compound & symmetry & case & theory & remark & result & experimental value \\
\hline
rhombohedral Sn₄As₃ & R3̄m & - & r²SCAN+rVV10 & - & average volume per atom 25 Å^3/atom & volume 24.76 Å³/atom (diffraction) \\
tetragonal cesium tetrachloroplatinate(II) (Cs₂PtCl₄) & P4/mmm & (100)-oriented surface, half a layer of Cs termination above 2 Cl & r²SCAN+rVV10 & - & half the trace of the surface stress tensor (tensile positive) -0.1 N/m & - \\
GaAl3N4 & Pm & Ho on Ga's site & r²SCAN with HSE06 band edges & 4f levels left out & charge-state transition level (+/0) referenced to the VBM 0.38 eV; donor ionization energy (+/0) 4.55 eV & - \\
orthorhombic SrThBr₆ & Pmma & substitutional Li impurity at the Sr site (Li_Sr), at the allowed chemical potentials that minimize its formation energy & r²SCAN+rVV10 with HSE06 band edges & further charges may be stable & defect formation energy at mid-gap 0.89 eV & - \\
2H-WS2 & P63/mmc & N on S's site next to a vacancy of W & HSE06 & - & binding energy of the complex (N_S⁰ + V_W⁰ → (N_S-V_W)⁰, positive if bound) -0.02 eV; binding energy of the complex (N_S⁻ + V_W⁰ → (N_S-V_W)⁻, positive if bound) 0.01 eV; binding energy of the complex (N_S⁻ + V_W⁻ → (N_S-V_W)²⁻, positive if bound) -0.53 eV & - \\
orthorhombic YCuSnS₃ & Pnma & - & r2SCAN & - & nearest-neighbour bond length d(Cu–S) 2.29 Å; nearest-neighbour bond length d(Y–S) 2.68 Å; nearest-neighbour bond length d(Sn–S) 2.95 Å & - \\
Co3Ga2Ge & Cmmm & (010) surface, ending in Ga over Co & r2SCAN & - & outward relaxation of surface Ga atoms relative to the slab center 0.13 Å & - \\
monoclinic GaAl₇N₈ & Cm & native N interstitial (Nᵢ), at the allowed chemical potentials that minimize its formation energy & r²SCAN with HSE06 band edges & - & defect formation energy at mid-gap 5.94 eV & - \\
monoclinic TiNb₂C₂ & C2/c & neutral Nb vacancy (V_Nb), 4e site (0, 0.43, 0.25), under Nb-rich conditions & r2SCAN & - & E_f 4.4 eV & - \\
tetragonal AgIn₃P₂Te₂ & P4̄m2 & (001)-oriented surface, half a layer of Ag termination above Te, from the bulk band edges & r²SCAN+rVV10 & - & EA 4.5 eV & - \\
tetragonal bismuth sesquioxide (Bi₂O₃) & P4̄2₁c & (110)-oriented surface, O termination above Bi, from the bulk band edges & r2SCAN & - & ionization energy 5.5 eV & - \\
Ca₃Zn₃Te₂O₁₂ garnet & - & substitutional F impurity at the O site (F_O) & HSE06 & further charges may be stable & charge-state transition level (+/−) referenced to the VBM 3.35 eV; charge-state transition level (+/−) under the CBM 0.88 eV & - \\